DFT results

crystal, symmetry, system, functional, remark, result, experiment
BaSrTi2O6, P4/mmm, -, revPBE, doubtful: it includes the strain energy of another functional's geometry, heat of formation -3.05 eV per atom, -
CsCl-type AgMg, -, -0.75% (111) biaxial strain, vdW-DF-C09, -, average DOS within approximately ±0.2 eV of the Fermi level 0.281 states/eV per atom; Fermi velocity averaged over the Fermi surface 13.05 10⁵ m/s; strain energy 1.342 meV per atom; average in-plane stress (tensile positive) -1.583 GPa, -
matlockite-type ClFSr, P4/nmm, "+2.4% equibiaxial strain in (001), other strain components zero", HSE06@PBE, -, calculated electronic band gap 7.37 eV, -
Ga3HfNi12, P4/mmm, +2% (001) biaxial strain, r²SCAN, -, largest on-site spin moment 0.366 μB, -
O5Ta2, Cmmm, +3% (001) biaxial strain, RPBE, doubtful, electron band mass 0.42 m_0, -
CuTi, P-6m2, under 2.5 GPa pressure, SCAN, -, average DOS within approximately ±0.2 eV of the Fermi level 0.988 states/eV per atom; Fermi velocity averaged over the Fermi surface 3.173 10⁵ m/s, -
Ca2ClP, P3m1, -, GLLB-SC, -, electron band mass 0.76 m_0, -
Dy2Co17B3, R-3m, -, PBE, -, heat of formation -0.08 eV per atom, -
Cd2O4S2TiZr, I4mm, -, PBE, -, directional harmonic mean hole mass ⟨1/m_h*⟩⁻¹ 1.056 m_0, -
HfSi2C3, P3m1, -, LDA, -, average DOS within approximately ±0.2 eV of the Fermi level 0.302 states/eV per atom, -
WCrB8, C2/m, "+2.4% biaxial strain in the (010) plane, other dimensions held", PBEsol, -, mean NN distance 1.876 Å; shortest B–X distance (X in the first shell) 1.782 Å; distance from boron to the furthest atom in its first coordination sphere 2.336 Å, -
C2LaNi, Amm2, -, PBE, -, calculated electronic band gap 0.00 eV, "band gap 0 eV (a metal, no gap)"
Nd2NiO4, I4/mmm, -, PBE, not the ground state, magnetic moment 0.99 μB per atom, -
Rb4Pd3Ni3S8, C2, +1% biaxial strain in the (001) plane, r²SCAN, -, calculated E_g (direct) 1.225 eV, -
Ba4Hf2ZrTiO12, I4mm, -1.5% uniaxial strain along [100], PBE, -, electron band mass 0.74 m_0, -
ordered GaP0.5As0.5, P-4m2, with the lattice vectors of In2PAs, GFN1-xTB (tight binding), without LO-TO splitting, ω_max(Γ) 231 1/cm, -
β-Y2Si2O7, C2/m, +1% uniaxial strain along [001], PBE, -, atomic volume 13.4 A^3/atom, "unstrained Y2Si2O7 (C2/m): volume 12.91 Å³/atom (100 K, diffraction)"
Ni4PtZn5, C2/m, [100] axis strained uniaxially by -3%, PET-OMat-S (machine-learned potential), -, atomic volume 12.5 A^3/atom, -
HfSi6Ta2, C222, +2.4% (010) biaxial strain, SCAN, -, average DOS within approximately ±0.2 eV of the Fermi level 0.219 states/eV per atom, -
S2SnZn, -, isolated sheet, PBEsol+D3(BJ), doubtful, electron affinity 4.35 eV, -
InGaS2, -, sheet, HSE06@PBE, -, calculated electronic band gap 2.57 eV, -
ordered Ta0.25Nb0.75S2, Cmmm, -, PBE, -, average DOS within approximately ±0.4 eV of the Fermi level 0.527 states/eV per atom, -
Ge2Si, Fm-3m, with the lattice vectors of Pt2Si, PBEsol, -, average DOS within approximately ±0.2 eV of the Fermi level 0.400 states/eV per atom; Fermi velocity averaged over the Fermi surface 14.70 10⁵ m/s, -
Si5Sn, P3m1, -, r²SCAN, -, Debye temperature (elastic) 492.0 K, -
AsO6SbTl6, Cm, under 2 GPa pressure, PBE, -, a-axis lattice constant 6.726 Å; b 8.684 Å; unit-cell parameter c 10.16 Å; mass per unit volume 8.666 g/cm³; mean NN distance 2.202 Å; shortest O–X distance (X in the first shell) 1.812 Å, -
Y2Sc3N5, R-3m, -, PBEsol, -, a-axis lattice constant 3.275 Å; unit-cell parameter c 40.09 Å; mass per unit volume 5.120 g/cm³; mean NN distance 2.306 Å, -
ε-CoSi, -, "-3% equibiaxial strain in (001), other strain components zero", PBEsol, without LO-TO splitting, ω_max(Γ) 496 1/cm, "unstrained CoSi (P213): highest zone-centre phonon 420 cm⁻¹ (single crystal, infrared reflectivity)"
GdLaO3, P3m1, -, SevenNet-0 (machine-learned potential), -, atomic volume 15.6 A^3/atom, -
Pb2CeWS6, P4/mmm, -, SevenNet-0 (machine-learned potential), -, atomic volume 26.2 A^3/atom, -
BaSrHfTiO6, Pmmm, -1.5% uniaxial strain along [001], PBE, -, a-axis lattice constant 4.122 Å; b 5.790 Å; unit-cell parameter c 5.680 Å; mass per unit volume 6.704 g/cm³; mean NN distance 2.172 Å; shortest Ti–X distance (X in the first shell) 1.971 Å, -
Co2FeMn, P2/m, [100] axis strained uniaxially by +3%, PBE, doubtful, average DOS within approximately ±0.2 eV of the Fermi level 0.964 states/eV per atom, -
SeTe2Zn3, P3m1, -, MS2, -, atomic volume 26.1 A^3/atom, -